Ta2AlC (R3m, #160) | PET-OMat-S (machine-learned potential) | volume per atom: 14.5 A^3/atom
Zr3C2N (I4/mmm) | PET-OMAD-S (machine-learned potential) | volume per atom: 12.4 A^3/atom
LaPbO2Br (I4mm, #107) | MACE-MPA-0 (machine-learned potential) | volume per atom: 22.6 A^3/atom
Pb3ZnSTe3 (Amm2) | DFT (LDA) | volume per atom: 29.7 A^3/atom
ordered In0.5Ga0.5Se (P-1, #2) | SevenNet-0 (machine-learned potential) | volume per atom: 29.2 A^3/atom
MnAlO3 (R-3, #148) | DFT (PBEsol) (remark: not the ground state) | volume per atom: 9.3 A^3/atom
MnP-type nickel germanide, (001) biaxial strain, ε = -1% | WC | volume per atom: 13.1 A^3/atom [experiment: unstrained NiGe (Pnma): volume 13.40 Å³/atom (diffraction)]
ordered PbS0.5Se0.25Te0.25 (I-4m2, #119) | DFT (PBEsol) | volume per atom: 28.4 A^3/atom